First-principles data

| Formula | Symmetry | System | lab value | Method | Remark | Result |
|---|---|---|---|---|---|---|
| NbHf5CN5 | P3m1, no. 156 | Ti substituting for Hf (Ti_Hf) (site 4 of 5), 1 out of 15 | - | PBE | - | substitution energy 0.22 eV |
| CrCuTe2 | P-4m2, no. 115 | two-dimensional crystal, 1L nanosheet | - | rev-vdW-DF2 | - | calculated band gap 0.00 eV |
| AlN (11-20) | - | 9.4 Å thick layer | - | revPBE | doubtful: it includes the strain energy of another functional's geometry | surface energy 2.13 J/m² |
| Ge6Se7S5 | P1, no. 1 | - | - | PBEsol | - | mean distance from S to its 2 nearest neighbours 2.239 Å |
| ZnSc2GeO6 | R3, no. 146 | F substituting for O (F_O) (4-fold site), F doping level: 16.7% | - | r2SCAN | - | net spin moment of the cell 0.991 μB; largest spin moment on one atom 0.136 μB |
| WNbCN | Pmm2, no. 25 | Bi substituting for W (Bi_W), Bi doping level: 25% | - | SCAN | - | density of states within about 0.4 eV of the Fermi level 0.248 states/eV per atom |
| vacancy-ordered double perovskite SnCs2Cl6 | - | - | volume = 30.78 Å³/atom (diffraction) | PBE | - | volume 34.5 Å³ per atom |
| PtIrSi2 (010) | P21/m, no. 11 | 3.6 Å thick layer | - | PBE | - | mean distance to the nearest neighbour 2.368 Å; distance between the film's outermost nuclei 2.433 Å; shortest distance between two atoms 2.356 Å |
| monoclinic InGaO3 | C2/m | (001) surface, 11.8 Å film | - | RPBE | - | ionization potential 6.33 eV |
| NiCo4Si10 | P-1, no. 2 | neutral Ni on the Co site (Ni_Co) (site 2 of 2), simulation box of 30 atoms | - | LDA | - | density of states within about 0.4 eV of the Fermi level 0.264 states/eV per atom |
| rhombohedral Sb2Te3 | - | two-dimensional crystal, thickness of 2 layers | bulk Sb2Te3 (rhombohedral tetradymite-type, R-3m): band gap = 0.24 eV (300 K, tunnelling spectroscopy) | HSE06 | - | calculated band gap 0.72 eV |
| FeKSe2 | C2/c, no. 15 | - | - | PBEsol | - | lattice constant a 7.117 Å; lattice constant b 11.52 Å; lattice constant c 5.421 Å |
| SnPb2Hg (010) | Cm, no. 8 | 5.1 Å thick layer | - | PBEsol | - | work function 4.10 eV |
| SnHfSSe3 | P3m1, no. 156 | neutral vacant S site (Va_S), pure-element reservoirs, 24-atom supercell | - | SevenNet-0+D3(BJ) (machine-learned potential) | - | defect formation energy 3.58 eV |
| NiCoFe (11-20) | P3m1, no. 156 | 4.9 Å thick layer | - | PBEsol | - | mean distance to the nearest neighbour 2.368 Å; distance between the film's outermost nuclei 3.677 Å; shortest distance between two atoms 2.344 Å |
| Zn5HgS4Se2 | Cm, no. 8 | - | - | PBE | - | energy of formation -0.66 eV per atom |